Calculated properties

With SOGGA, we obtain for HgTl2PbCl4 in C2/m a volume of 28.9 Å³ per atom. Calculations on Sn$_3$Pb$_3$Se$_2$Te$_4$ in C2/m, monoclinic (biaxially strained by +1.5% in the (010) plane) with DFT-HSE06 yield a calculated smallest direct gap of 0.543 eV. With DFT-PBEsol, we obtain for GaLiCs$_2$Cl$_6$ in Fm$\bar{3}$m, cubic (under 1 GPa) a volume of 24.3 Å³ per atom. With r2SCAN+D4, we obtain for GaAlS$_2$Te in Cc, monoclinic a static dielectric constant of 8.0. With WC, we obtain for CsAcF4 in P4/mmm (remark: doubtful) a hole mass (harmonic mean over directions) of 3.224 m_e. With GFN1-xTB (tight binding), we obtain for TiZr2S2Se4 in C2/m (+2.25% biaxial strain in the (010) plane) (remark: doubtful: it relaxed to a cell whose proportions differ from the given one's by over 8%; without LO-TO splitting) a highest zone-center phonon of 287 cm⁻¹. Experimentally, FeLaO3 (Pnma) has a volume of 12.11 Å³/atom (diffraction). Calculations on cubic FeLaO$_3$ in Pm$\bar{3}$m, cubic with DFT-HSE06 yield a volume of 12.0 Å³ per atom. Calculations on Cu$_{10}$PtCo in C2/m, monoclinic with DFT-r2SCAN yield a density of 10.37 g/cm³, a mean distance to the nearest neighbour of 2.523 Å, a lattice constant a of 7.319 Å, a lattice constant b of 7.240 Å, a lattice constant c of 5.676 Å and a β of the conventional cell of 108.7 °. Calculations on ordered Sr$_{0.75}$Ba$_{0.25}$S in P4/mmm, tetragonal with MVS yield a hole mass (harmonic mean over directions) of 0.607 m_e. With rVV10, we obtain for AlInMg$_3$S$_6$ in R3m, rhombohedral a formation energy of -1.19 eV per atom. Calculations on AlW$_3$Nb$_2$ in R$\bar{3}$m, rhombohedral with DFT-r2SCAN yield a volume of 16.9 Å³ per atom. Measurements on SiO2 (P41212) find a volume of 14.27 Å³/atom (diffraction). With DFT-PBEsol, we obtain for α-cristobalite SiO$_2$ in P4$_1$2$_1$2, tetragonal a volume of 14.8 Å³ per atom. With DFT-PBEsol, we obtain for Al$_3$Pt$_2$Sc in P6/mmm, hexagonal (at the lattice parameters of YPt$_2$Al$_3$) (remark: without LO-TO splitting) a highest zone-center phonon of 476 cm⁻¹. With DFT-r2SCAN, we obtain for GeSi3O8 in Cmmm an elastic Debye temperature of 1063 K. With MACE-MPA-0 (machine-learned potential), we obtain for alpha-Sn in Fd$\bar{3}$m, cubic (biaxially strained by -2.4% in the (001) plane) an energy relative to the unstrained cell of 5.583 meV/atom and a mean in-plane stress, positive in tension of -1.051 GPa. Measurements on unstrained LiF (Fm-3m) find a band gap of 14.2 eV. Calculations on LiF (biaxially strained by -0.8% in the (110) plane) with DD-r2SCANH yield a calculated band gap of 15.63 eV.